| crystal | space group | theory | volume per atom [Å3/atom] | experimental value |
|---|---|---|---|---|
| Cu1 P1 Se1 | C222$_1$, #20 | DFT (r2SCAN) | 19 | - |
| ordered Sr$_{0.5}$Ca$_{0.5}$PdH | P4mm, #99 | DFT (r2SCAN) | 17 | - |
| K2 Sn1 Zn1 | Cmcm, #63 | r2SCAN+rVV10 | 35 | - |
| moissanite-6H (SiC) | - | r2SCAN+rVV10 | 10 | volume 10.36 Å³/atom (6-layer polytype, diffraction) |